Simulation summary

HSE12 predicts that the (11-20) surface of Mo2GaC (R3m) (9.0 Å film) has a theoretical band gap of 0.00 eV. Measurements on bulk Mo2GaC (MAX phase, P63/mmc) find a band gap of 0 eV (a metal, no gap).

HISS gives Cl5Cs2Ni (#107) a theoretical band gap of 2.12 eV.

HSE06 predicts that the AsCs2F6Rb (110) surface (#225) (slab thickness = 13.3 Å) has a theoretical band gap of 5.06 eV.

LDA (VWN) gives a freestanding sheet of MoSSe (#160) (4 monolayers) a theoretical band gap of 0.75 eV. In experiments on MoSSe (P3m1), the optical gap is 1.68 eV (film, 1 layer, photoluminescence).

HSE06 gives a (001)-oriented film of Mg2NiY (film thickness ~12 Å, plane indexed on the ordered lattice, In replacing the outermost Mg atoms) a theoretical band gap of 0.00 eV.

HISS predicts that the (010) surface of Sc2S2Te (Immm) (10.1 Å film) has a theoretical band gap of 2.51 eV.

HSE06 gives the AlCu4Ti2W (010) surface (#11) (slab thickness = 8.4 Å) a theoretical band gap of 0.00 eV.

HSE06 gives the AgCu2Sn4 (10-11) surface (#166) (slab thickness = 3.7 Å) a theoretical band gap of 0.00 eV.

HISS gives the (010) surface of Hf3Ti2TaN6 (C2/m) (14.0 Å film) a theoretical band gap of 0.00 eV.

HISS predicts that the Ag2InSr2 (100) surface (#127) (slab thickness = 8.1 Å) has a theoretical band gap of 0.00 eV.

HSE06 gives the Al3Ir2Mn (101) surface (#123) (slab thickness = 11.2 Å) a theoretical band gap of 0.00 eV.

HSE06 gives KNaPdS2 (#36) a theoretical band gap of 2.27 eV.

AM05 predicts that LaMoO4 (#141) has a theoretical band gap of 0.00 eV.

HSE06 predicts that BiC2Sc4Zn (#187) has a theoretical band gap of 0.00 eV.

HISS predicts that a (100)-oriented film of CoIr2Ru (film thickness ca. 8 Å, Miller indices {110} referred to the underlying tetragonal lattice) has a theoretical band gap of 0.00 eV.

GW (G₀W₀@r²SCAN) gives Au3O6Tl (#12) a theoretical band gap of 2.33 eV.

HSE06 gives the CHfTi2 (100) surface (#65) (slab thickness = 4.6 Å) a theoretical band gap of 0.00 eV.

HSE06 gives F6MgRa2 (#139) a theoretical band gap of 8.54 eV.

HSE06 gives Al5Cu2 (#139) a theoretical band gap of 0.00 eV.

HISS gives Cu2Ni3Pt2Rh (#12) a theoretical band gap of 0.00 eV.

HSE06 predicts that the (0001) surface of CoNi3Cu2 (P-3m1) (6.1 Å film) has a theoretical band gap of 0.00 eV.

LDA predicts that a freestanding sheet of PtSe4Te (#2) (3 monolayers) has a theoretical band gap of 0.20 eV.

LDA predicts that the As2BGa (11-20) surface (#156) (slab thickness = 14.6 Å) has a theoretical band gap of 0.00 eV.

HSE06 predicts that the (100) surface of InGaWO6 (P-421m) (4.7 Å film) has a theoretical band gap of 3.81 eV.